First-principles data

According to PBEsol, lautite (CuAsS) has a V/N of 18.8 Å^3/atom. In experiments on CuAsS (Pnma), the volume is 19.37 Å³/atom (diffraction).

According to BLYP, rhombohedral MgSnAs₂(112̄0) surface in #160 (8.6 Å slab) has an electron affinity (EA) of 4.31 eV.